Q: What does DFT (LDA) give for TaPt2 (Immm, orthorhombic) (shear strain of +3.6% between the [100] and [010] directions)?
A: The computed VBM–CBM gap is 0.00 eV.

Q: What does DFT-PBEsol give for CdHgZn2S4 (I-4, tetragonal)?
A: The hole conductivity effective mass (directional harmonic mean) is 0.298 m0, the shear modulus (VRH average) is 24.45 GPa, the E_Hill is 65.64 GPa, the C11 is 89.83 GPa and the C12 is 60.52 GPa.

Q: What does DFT (LDA) give for ordered Ta0.25Nb0.75C (Pm-3m, cubic)?
A: The volume per atom is 10.8 Å^3/atom.

Q: What does DFT-HSE06 give for SnTeS4 (P2/m, monoclinic)?
A: The computed lowest direct bandgap is 1.669 eV.

Task: estimate the MS-B86bl result for In2GaN2As (P3m1, trigonal).
Answer: volume per atom 18.1 Å^3/atom

Task: estimate the DFT-r2SCAN result for SrAl2P2 (P63/mmc).
Answer: hole conductivity effective mass (directional harmonic mean) 0.222 m0, shear modulus (VRH average) 49.49 GPa, E_Hill 120.0 GPa, C11 138.8 GPa and C12 36.71 GPa

Task: estimate the DFT-r2SCAN result for TiW2NbSi4 (Pmm2, orthorhombic).
Answer: near-Fermi-level density of states (DOS, window half-width ≈ 0.2 eV) 0.449 states/eV per atom

Q: What does DFT (LDA) give for alpha-lead monoxide (P4/nmm, tetragonal) (+0.8% strain applied along the [100] axis) (remark: without LO-TO splitting)?
A: The ω_max(Γ) is 444 cm^-1.

Q: What does PET-OMat-S (machine-learned potential) give for MnRhF6 (R-3, rhombohedral) (remark: not the ground state)?
A: The softest optical mode frequency at q = 0 (negative if unstable) is 107.8 cm^-1.

Q: What does optPBE-vdW give for LaPtBN (P4/nmm, tetragonal)?
A: The near-Fermi-level density of states (DOS, window half-width ≈ 0.2 eV) is 0.335 states/eV per atom.

Q: What does DFT-PBEsol give for Ag2Ga2GeO6 (C2/m, monoclinic) (pressurized to 9 GPa)?
A: The softest optical mode frequency at q = 0 (negative if unstable) is 50.73 cm^-1.

Q: What does DFT-HSE06 give for BaLaO (P4/nmm) (remark: without LO-TO splitting)?
A: The ω_max(Γ) is 372 cm^-1.

Task: estimate the MACE-MPA-0 (machine-learned potential) result for CuAu2Zn (I-4m2, tetragonal).
Answer: volume per atom 15.7 Å^3/atom

Q: What does MACE-MPA-0+D3(BJ) (machine-learned potential) give for BaSrSe2O6 (R-3, rhombohedral)?
A: The bulk modulus K is 50 GPa.

Q: What does DFT (LDA) give for dinickel germanide (P63/mmc, hexagonal) ((11-20) plane strained biaxially by +0.5%)?
A: The near-Fermi-level density of states (DOS, window half-width ≈ 0.2 eV) is 0.613 states/eV per atom.

Q: What does DFT-PBEsol give for PtNi2Ga (P4/mmm, tetragonal)?
A: The volume per atom is 12.3 Å^3/atom.

Q: What does DFT-PBEsol give for NiTe5 (P2/m)?
A: The computed VBM–CBM gap is 0.00 eV.

Task: estimate the SevenNet-0 (machine-learned potential) result for Ge7C (Cm) (on the lattice of Si7C).
Answer: softest optical mode frequency at q = 0 (negative if unstable) 21.11 cm^-1

Task: estimate the HSE06+D3(BJ) result for VClBr3 (Pmn21, orthorhombic) (pressurized to 1 GPa).
Answer: highest spin magnetic moment among all atomic sites 0.956 μ_B

In experiments on CuGaS2 (I-42d), the volume is 18.72 Å³/atom (diffraction).
Q: What does DFT-HSE06 give for chalcopyrite copper gallium disulfide?
A: The volume per atom is 19.0 Å^3/atom.

Q: What does HSE03 give for marcasite-type ruthenium ditelluride?
A: The computed lowest direct bandgap is 1.691 eV.

Task: estimate the SOGGA result for Hf4PtZn (P4/mmm, tetragonal).
Answer: volume per atom 18.7 Å^3/atom

Task: estimate the optB86b-vdW result for skippenite (Bi2Se2Te).
Answer: softest optical mode frequency at q = 0 (negative if unstable) 43.18 cm^-1

Task: estimate the MACE-MPA-0 (machine-learned potential) result for Li2BaZrO4 (I-42m, tetragonal).
Answer: C44 20.24 GPa, isotropic Poisson ratio (VRH) 0.312, polycrystalline longitudinal sound velocity 4.835 km/s, transverse sound velocity vt of the polycrystalline aggregate 2.529 km/s and Debye characteristic temperature from elastic data 344.1 K

Q: What does DFT-PBEsol give for ordered TaSi0.75Ge0.25 (C2/m, monoclinic)?
A: The near-Fermi-level density of states (DOS, window half-width ≈ 0.2 eV) is 0.391 states/eV per atom, the shear modulus (VRH average) is 68.37 GPa, the E_Hill is 181.8 GPa, the isotropic Poisson ratio (VRH) is 0.330, the polycrystalline longitudinal sound velocity is 4.822 km/s and the transverse sound velocity vt of the polycrystalline aggregate is 2.430 km/s.

Q: What does DFT-PBEsol give for copper(I) tetracyanoborate (P-43m, cubic) ((111) plane strained biaxially by +2.4%)?
A: The volume per atom is 15.7 Å^3/atom.

Task: estimate the DFT-r2SCAN result for MgZn2In2Se6 (P1, triclinic).
Answer: polycrystalline longitudinal sound velocity 3.656 km/s, transverse sound velocity vt of the polycrystalline aggregate 1.999 km/s and Debye characteristic temperature from elastic data 222.6 K

Task: estimate the DFT-PBEsol result for LaGa3Al (I4mm, tetragonal).
Answer: near-Fermi-level density of states (DOS, window half-width ≈ 0.2 eV) 0.377 states/eV per atom

Task: estimate the r²SCAN+D4 result for InGa3As2Sb2 (Amm2) (at 4 GPa).
Answer: volume per atom 25.4 Å^3/atom

Q: What does r²SCAN+rVV10 give for Mg2Si2P3Sb (C2) (remark: doubtful: it includes the strain energy of another functional's geometry)?
A: The formation energy per atom is -0.38 eV/atom.

When NbTe2 (C2/m) at ambient pressure is measured, the density is 7.62 g/cm³. When NbTe2 (P-3m1) is measured, a = 3.66 Å (nanostructure).
Task: estimate the r²SCAN+D3(BJ) result for 1T-niobium ditelluride (pressurized to 2 GPa).
Answer: a-axis lattice constant 3.654 Å, c-axis length 6.632 Å, density ρ 7.539 g/cc, mean nearest-neighbour distance 2.782 Å, shortest bond length from Te to its first coordination sphere 2.782 Å and maximum distance from Te to its first-shell neighbors 2.782 Å

Q: What does DFT-HSE06 give for Zn2GaPN4 (I-4, tetragonal)?
A: The conduction-band effective mass is 0.31 m0.